When ordered Sn₁.₅Ge₁.₅N₄ (#146) ((0001) plane strained biaxially by -0.8%) is calculated with PBE+D3, the calculated smallest direct gap is 0.714 eV.
When ordered MgSe₀.₄Te₀.₆ (#160) is calculated with DFT-HSE06, the calculated smallest direct gap is 2.575 eV.
We ran HSE06@PBE on antifluorite sodium telluride ([111] axis strained uniaxially by +0.8%) and found that its calculated smallest direct gap is 2.696 eV.
In the lab, ZnS (P63mc) shows a band gap of 3.91 eV (2H, 2 K, gap at Gamma). When wurtzite zinc sulfide (#186) (hexagonal wurtzite as starting point) is calculated with HSE06@PBE, the calculated smallest direct gap is 3.467 eV.
We ran HSE06@PBE on BaMgS₂O₇ (#40) and found that its calculated smallest direct gap is 2.194 eV.
Experimentally, In0.75Ga0.25P (P63mc) has a band gap of 1.6 eV (nanostructure, 10 K, photoluminescence assigned to band-to-band emission). We ran DFT-r2SCAN on ordered In₀.₇₅Ga₀.₂₅P (#160) and found that its calculated smallest direct gap is 0.756 eV.
We ran GLLB-SC on CdZnS2 (P3m1) (+1.5% uniaxial strain along [1-100]) and found that its calculated smallest direct gap is 2.504 eV.
When PbGeCO₆ (#3) (pressurized to 5 GPa) is calculated with rev-vdW-DF2, the calculated smallest direct gap is 1.066 eV.
As measured, ScNbO4 (monoclinic wolframite-type, P2/c) has a band gap of 4.8 eV (powder, UV-vis diffuse reflectance). When ScNbO₄ (scandium niobate) (#115) is calculated with vdW-DF2, the calculated smallest direct gap is 2.137 eV.
We ran AM05 on Pb₃S₂Se (#164) and found that its calculated smallest direct gap is 0.257 eV.
We ran DFT-HSE06 on a nanosheet of ZrSeTe and found that its calculated smallest direct gap is 1.240 eV.
When ordered CsAuBr₂.₅Cl₀.₅ (#42) ((001) plane strained biaxially by -1.5%) is calculated with DFT-PBE, the calculated smallest direct gap is 0.662 eV.